First-principles data

With HSE06, we obtain for Ta3NbCo4Ge4 in P-43m (-0.5% uniaxial strain along [110]) a crystal density of 10.76 g cm⁻³, an average nearest-neighbor distance of 2.437 angstrom, a shortest Ta–neighbor distance in the first coordination shell of 2.438 angstrom, a maximum first-shell Ta–neighbour separation r_max of 2.447 angstrom and a mean lateral strain ε_lat of 0.133 %.
Calculations on CuSeO3 in P-1 (at p = 2 GPa) with r²SCAN+D3(BJ) (remark: not the ground state) yield a total magnetic moment per atom of 0.20 μB/atom. Experimentally, CuSeO3 (Pnma) at ambient pressure has a saturation moment per atom of 0.14 μB (powder, magnetometry).
With r²SCAN+rVV10, we obtain for CsHO in Cmc21 (on the lattice of RbHO) a computed minimum direct band gap of 4.203 eV.
Calculations on K2AgAuH6 in I4/mmm with PET-MAD-S 1.6 (machine-learned potential) yield a Hill shear modulus of 19.34 GPa, a modulus of elasticity (Hill average) of 45.47 GPa, a C11 of 50.13 GPa, a C12 of 12.69 GPa, a C13 of 7.96 GPa and a C33 of 52.81 GPa.
Calculations on TaGa2Al in I4/mmm with LDA yield an average DOS within approximately ±0.2 eV of the Fermi level of 0.198 states/eV per atom and a Fermi-surface average of v_F of 3.465 10⁵ m/s.
Calculations on RhCu3 in Cmmm with r2SCAN yield an EPC constant λ of 0.291 and a mean free path l_e of conduction electrons at 300 K of 10.09 nm.
Calculations on SrPt2Al in R-3m with r2SCAN yield a heat of formation of -0.98 eV/atom.
Calculations on Pd5Li in Cmmm with r2SCAN yield a minimum optical phonon frequency ω_min at the Γ point (imaginary modes negative) of 113.8 cm-1.
Calculations on HfSn2Te6 in P-3m1 (biaxially strained by +2% in the (0001) plane, cell otherwise fixed) with r²SCAN+D3(BJ) (remark: without LO-TO splitting) yield an ω_max(Γ) of 193 cm-1.
Calculations on Mo6RuCo in Pm-3 with HSE06 (remark: doubtful) yield a volume of 14.8 Å3/atom.
Calculations on LiCuAl2S4 in I-4 with PBEsol yield a minimum optical phonon frequency ω_min at the Γ point (imaginary modes negative) of 95.76 cm-1, a mean high-frequency relative permittivity of 5.584, a n_avg (long-wavelength limit, mean over directions) of 2.363 and a linear birefringence (e-ray index minus o-ray index) of -0.026.
With PBEsol, we obtain for RuPt3 in Pm-3m an average DOS within approximately ±0.4 eV of the Fermi level of 1.419 states/eV per atom, a Hill shear modulus of 121.6 GPa, a modulus of elasticity (Hill average) of 321.7 GPa, a maximum zone-centre phonon frequency ω_max of the modelled cell of 200.8 cm-1, a ΔE_mix vs. Fm-3m Pt and Fm-3m Ru of 34.55 meV atom⁻¹ and a Poisson's ratio (Hill) of 0.323.
Calculations on kesterite-type Cu2ZnGeS4 ((110) biaxial strain, ε = +3%) with HSE06 yield a minimum optical phonon frequency ω_min at the Γ point (imaginary modes negative) of 67.78 cm-1.
Calculations on CdSnS3 in Pnma with HSE06 yield a computed band gap of 0.67 eV.
With GFN1-xTB (tight binding), we obtain for ordered Ge0.125Si0.875 in Pmm2 (uniaxial strain ε = +2% along [001]) an elastic strain energy of 2.425 meV atom⁻¹ and a σ (uniaxial, tension positive) of 1.772 GPa.
Calculations on Ga3PAs2 in I-4m2 ((001) biaxial strain, ε = +2.4%) with PBEsol (remark: without LO-TO splitting) yield an ω_max(Γ) of 334 cm-1.
With AM05, we obtain for SrCaAu2Zn in Imm2 (+2% uniaxial strain along [001]) (remark: without LO-TO splitting) an ω_max(Γ) of 189 cm-1.
With DD-RSH-CAM, we obtain for ordered Mg0.5Zn0.5S in P3m1 ((0001) biaxial strain, ε = +2.4%) a computed band gap of 4.12 eV.
Calculations on ordered Cd0.2Zn0.8Se0.8Te0.2 in R3m with PBEsol yield a B_0 of 57 GPa.
Calculations on LaZr3 in P4/mmm with HSE06 yield a computed band gap of 0.00 eV.
With r²SCAN+rVV10, we obtain for SnVSe2Te2 in P3m1 an average DOS within approximately ±0.2 eV of the Fermi level of 0.425 states/eV per atom, a spin polarisation of the electronic states near the Fermi level of 26.44 % and a maximum spin magnetic moment on a single atom of 1.258 μB.
With PBEsol, we obtain for AgTlGeSe4 in I-4 a Hill shear modulus of 16.95 GPa, a modulus of elasticity (Hill average) of 43.48 GPa, a C11 of 49.28 GPa, a C12 of 30.01 GPa, a C13 of 24.74 GPa and a C33 of 44.03 GPa.
Calculations on TaNb2Ga in P4/mmm with MS-PBEl yield a volume of 17.0 Å3/atom.
With r²SCAN+SOC, we obtain for VZn2Al in P4/mmm (on the lattice of NbZn2Al) an average DOS within approximately ±0.2 eV of the Fermi level of 0.330 states/eV per atom and a Fermi-surface average of v_F of 4.529 10⁵ m/s.